DFT results

AlAg$_7$ [Fm$\bar{3}$m]
functional: HSE06
remark: without LO-TO splitting
ω$_{max}$(Γ): 184 cm^-1

rhombohedral double perovskite BiBa$_2$SbO$_6$
functional: LDA
volume: 15.4 Å3/atom
experiment: volume = 15.66 Å³/atom (diffraction)